DFT results

Q: What does MEAM (force field) give for magnesium metal (Mg) (R3̄m)?
A: The bulk modulus is 37 GPa.
Experiment gives Mg (P63/mmc) a bulk modulus of 35.4 GPa (300 K).

Task: estimate the DFT (PBE) result for Mo (Fm-3m) (remark: doubtful: the cell is unstable against strain in DFT).
Answer: elastic constant C11 115.0 GPa, elastic constant C12 300.0 GPa and elastic constant C44 -4.41 GPa

Q: What does AM05 give for TaVCN (R3m)?
A: The volume is 9.8 Å³ per atom.

Q: What does r2SCAN+D3(BJ) give for LaCuTi₂O₆ (P4/mmm)?
A: The volume is 11.5 Å³ per atom.

Task: estimate the SCAN result for ZrNbC2 (R-3m).
Answer: density of states at the Fermi level 0.314 states/eV per atom and mean Fermi velocity 7.150 10⁵ m/s

Task: estimate the WC result for RbAgI₂ (P3̄m1) (remark: without LO-TO splitting).
Answer: highest zone-center phonon 100 cm⁻¹

Q: What does DFT (PBEsol) give for a 2D sheet of LuNbS₆ (-1.5% uniaxial strain in its plane, at right angles to a shortest lattice vector)?
A: The energy relative to the unstrained cell is 1.756 meV/atom and the uniaxial stress, positive in tension is -1.595 N/m.

Q: What does DFT (PBE) give for Dy₄Ni₃Bi₈ (P4̄m2)?
A: The formation energy is -0.48 eV per atom.

Q: What does DFT (PBE) give for GeWO₅ (I4mm)?
A: The calculated smallest direct gap is 2.297 eV.

Task: estimate the DFT (PBE) result for Sc₅FeSb₃ (P6₃/mcm) (remark: doubtful).
Answer: density of states within about 0.4 eV of the Fermi level 0.909 states/eV per atom

Q: What does optB88-vdW give for ScBN₂ (P3m1) (remark: doubtful: it includes the strain energy of another functional's geometry)?
A: The formation energy is -0.71 eV per atom.

Task: estimate the GFN1-xTB (tight binding) result for SnGe (I-4m2) (+2.4% uniaxial strain along [110]).
Answer: volume 20.2 Å³ per atom

Task: estimate the DFT-LDA result for Ni2In3 (P-3m1) (+1.5% biaxial strain in the (11-20) plane, other dimensions held).
Answer: density of states within about 0.2 eV of the Fermi level 0.327 states/eV per atom and mean in-plane stress, positive in tension 3.902 GPa

Q: What does HSE06 hybrid DFT give for BaS (P63/mmc) (started as wurtzite)?
A: The calculated smallest direct gap is 3.520 eV.
When BaS (NaCl structure, Fm-3m) is measured, the smallest direct gap is 3.94 eV (2 K, at X).

Q: What does HSEsol give for BaFe2TiO6 (R3)?
A: The calculated band gap is 3.06 eV.

Task: estimate the DFT (PBE) result for InSn₅ (F222) (-1% biaxial strain in the (001) plane).
Answer: density of states within about 0.2 eV of the Fermi level 0.508 states/eV per atom, energy relative to the unstrained cell 1.476 meV/atom and mean in-plane stress, positive in tension -0.824 GPa

Q: What does SevenNet-0 (machine-learned potential) give for Cs₂LiLaF₆ (Fm3̄m)?
A: The volume is 19.0 Å³ per atom.

Q: What does rVV10 give for ZrSn3Se8 (P-3m1) (-1.5% biaxial strain in the (0001) plane)?
A: The strain normal to the (0001) plane is 1.451 %.

Task: estimate the PBE+D3(BJ) result for Sb2Se2Te (R-3m) (-1% biaxial strain in the (0001) plane).
Answer: volume 27.6 Å³ per atom
Experiment gives unstrained Sb2Se2Te (R3m) a volume of 28.79 Å³/atom (diffraction).

Q: What does PBEsol+SOC give for ScP₂S₄I (P4/mmm)?
A: The density of states within about 0.2 eV of the Fermi level is 0.291 states/eV per atom.

Q: What does vdW-DF-cx give for SrBaZr₂O₆ (Amm2) (remark: doubtful)?
A: The electron effective mass is 0.48 electron masses.

Task: estimate the PBE+D3(BJ) result for potassium hexachloroniobate(V) (KNbCl₆) (F4̄3m).
Answer: density 2.426 g/cm³, mean distance to the nearest neighbour 2.504 Å, lattice constant a 9.809 Å and shortest distance from Nb to another atom 2.366 Å

Q: What does r2SCAN+D3(BJ) give for BiSbSe3 (C2/m)?
A: The electron effective mass is 0.19 electron masses.

Task: estimate the DFT (PBEsol) result for chalcopyrite MgSnAs₂.
Answer: calculated band gap 0.47 eV

Q: What does DFT (PBE) give for TaW₂MoS₈ (P3m1) (remark: doubtful: it includes the strain energy of another functional's geometry)?
A: The formation energy is -0.86 eV per atom.

Task: estimate the MACE-MPA-0 (machine-learned potential) result for Bi2TiAlO6 (P4/mmm).
Answer: volume 11.8 Å³ per atom

Task: estimate the DFT (PBE) result for Ca₂RhNiIn₂ (P2₁/m).
Answer: lattice constant a 7.277 Å, lattice constant b 4.364 Å, lattice constant c 8.246 Å and β of the conventional cell 90.30 °

Task: estimate the PET-OMat-S (machine-learned potential) result for Sc₂YN₃ (I4/mmm).
Answer: elastic constant C44 138.7 GPa, Poisson's ratio (Hill average) 0.194, longitudinal speed of sound in a polycrystal 8.547 km/s, transverse speed of sound in a polycrystal 5.267 km/s and elastic Debye temperature 741.7 K

Task: estimate the MACE-MPA-0 (machine-learned potential) result for WMo₂CrN₄ (P3m1).
Answer: lowest optical phonon at the zone centre (negative if imaginary) 100.6 cm⁻¹

Q: What does DFT (PBE) give for LaAu3SiAl (P2/m) (-3% uniaxial strain along [100])?
A: The longest distance from La to its first shell of neighbours is 3.644 Å and the mean transverse strain is 1.020 %.

Task: estimate the DFT (PBEsol) result for Ti₂NbVN₄ (R3m) (+1.5% biaxial strain in the (10-10) plane).
Answer: strain normal to the (10-10) plane -1.138 %

Q: What does DFT (PBEsol) give for AlCu (P2₁/m) (+1% biaxial strain in the (010) plane)?
A: The volume is 13.6 Å³ per atom.
In experiments on unstrained AlCu (C2/m), the volume is 14.03 Å³/atom (diffraction).